Calculated properties

| compound | space group | system | method | remark | result | experiment |
|---|---|---|---|---|---|---|
| orthorhombic NaAuCl<sub>2</sub> | Amm2 | - | SevenNet-l3i5 (machine-learned potential) | - | ΔE<sub>f</sub> -0.84 eV/atom | - |
| zincblende cadmium monosulfide | - | external pressure of 6 GPa | PET-MAD-S 1.6 (machine-learned potential) | - | cell volume per atom 23.3 Å³ per atom | CdS (F-43m) at ambient pressure: volume 24.81 Å³/atom (diffraction) |
| CoSn | Pm-3m | - | DFT (LDA) | - | B<sub>0</sub> 155 GPa | - |
| orthorhombic FeZrN<sub>2</sub>Cl | F222 | - | vdW-DF-C09 | - | largest local spin magnetic moment μ<sub>spin</sub> 2.684 μ_B | - |
| Si2GeN4 | P21/m | +1% uniaxial strain along [100] | DFT (LDA) | doubtful | electron band mass 0.50 m₀ | - |
| LiBaAs | P-6m2 | +2.4% biaxial strain in the (0001) plane | DFT-HSE06 | - | calculated smallest valence-to-conduction band gap at the same k-point 1.205 eV | - |
| TiO2-II | Pbcn | -0.8% uniaxial strain along [001] | DFT-HSE06 | - | calculated smallest valence-to-conduction band gap at the same k-point 4.208 eV | unstrained TiO2 (anatase, I41/amd): smallest direct gap 3.98 eV (experiment quoted from earlier work) |
| monoclinic Hf<sub>3</sub>CN<sub>2</sub> | C2/m | C2/m ordering, 50% unlike pairs | DFT (LDA) | - | calculated bandgap energy 0.00 eV | - |
| orthorhombic RhCuAl<sub>4</sub> | Cmmm | external pressure of 15 GPa | DFT-PBE | - | cell volume per atom 15.0 Å³ per atom | - |
| tetragonal lanthanum copper oxyselenide | P4/nmm | -1% strain applied along the [100] axis | DFT-PBEsol | - | strain energy E<sub>s</sub> 0.812 meV atom⁻¹; uniaxial stress (+ tensile, − compressive) -1.423 GPa | - |
| LaTaO4 | P2/c | - | DFT-PBEsol | - | cell volume per atom 13.6 Å³ per atom | LaTaO4 (Cmc21): volume 13.63 Å³/atom (diffraction) |
| stannic selenide | - | two-dimensional (2D) nanosheet | DFT-r2SCAN | - | CBM depth below vacuum 5.23 eV | - |
| trigonal In<sub>2</sub>AlN<sub>3</sub> | P-3m1 | - | DFT-PBE | doubtful | one-third of the trace of the high-frequency dielectric tensor 8.698; polarization-averaged long-wavelength refractive index 2.949 | - |
| rhombohedral Ag<sub>3</sub>Cu<sub>2</sub>NiSn<sub>2</sub> | R3m | - | DFT-PBEsol | - | lattice constant a 4.473 Å; c-axis lattice parameter 22.09 Å; density 9.721 g/cm3; mean nearest-neighbor separation 2.672 Å; minimum first-shell distance around Ag 2.667 Å; first-shell Ag bond distance (max.) 3.291 Å | - |
| monoclinic ordered Ga<sub>1.5</sub>Al<sub>0.5</sub>AsBi | Cm | - | SevenNet-0 (machine-learned potential) | - | arithmetic mean of the Voigt and Reuss shear moduli 15.50 GPa; E<sub>VRH</sub> 41.40 GPa; Poisson's ratio (Voigt–Reuss–Hill average) 0.336; longitudinal wave speed c<sub>L</sub> in a polycrystal 3.253 km/s; polycrystalline transverse sound velocity 1.617 km/s; elastic Debye temperature θ<sub>D</sub> 177.6 K | - |
| CsYCdSe3 | Cmcm | +1% biaxial strain in the (010) plane | AM05 | - | strain energy E<sub>s</sub> 1.247 meV atom⁻¹; mean in-plane stress σ<sub>∥</sub> (positive = tensile) 0.695 GPa | - |
| YAg2ScH8 | I-4 | - | DFT-PBEsol | - | cell volume per atom 9.8 Å³ per atom | - |
| SrCeO3 | P3m1 | - | DFT-r2SCAN | - | cell volume per atom 15.4 Å³ per atom | - |
| BaSnN2C2S2Cl2 | Pm | +1.6% biaxial strain in the (001) plane | HSE06@PBE | doubtful: the step to a band edge, which was taken from another method's bands, may not hold here | calculated smallest valence-to-conduction band gap at the same k-point 3.737 eV | - |
| Pd2CoNiGe2Si2 | Pm | - | DFT-PBEsol | - | lattice constant a 5.435 Å; b-axis length 3.403 Å; c-axis lattice parameter 5.971 Å; density 7.998 g/cm3; mean nearest-neighbor separation 2.358 Å; β (conventional cell) 90.12 ° | - |
| MgCoO2 | Pmn21 | - | DFT-PBE | not the ground state; doubtful | hole eff. mass (directional harmonic avg.) 3.159 m₀ | - |
| HfTiTa2Si8 | Pm | -3.6% biaxial strain in the (001) plane | PET-OMAD-S (machine-learned potential) | - | cell volume per atom 14.2 Å³ per atom | - |
| trigonal Al<sub>6</sub>P<sub>5</sub>N | P31m | (0001) in-plane biaxial strain of +2.4% | DFT-PBEsol | - | lattice constant a 6.608 Å; c-axis lattice parameter 6.016 Å; density 2.414 g/cm3; mean nearest-neighbor separation 2.194 Å; minimum first-shell distance around N 1.938 Å; first-shell N bond distance (max.) 1.981 Å | - |
| orthorhombic TiSi<sub>2</sub>O<sub>6</sub> | C222 | - | DFT-HSE06 | - | calculated smallest valence-to-conduction band gap at the same k-point 5.897 eV | - |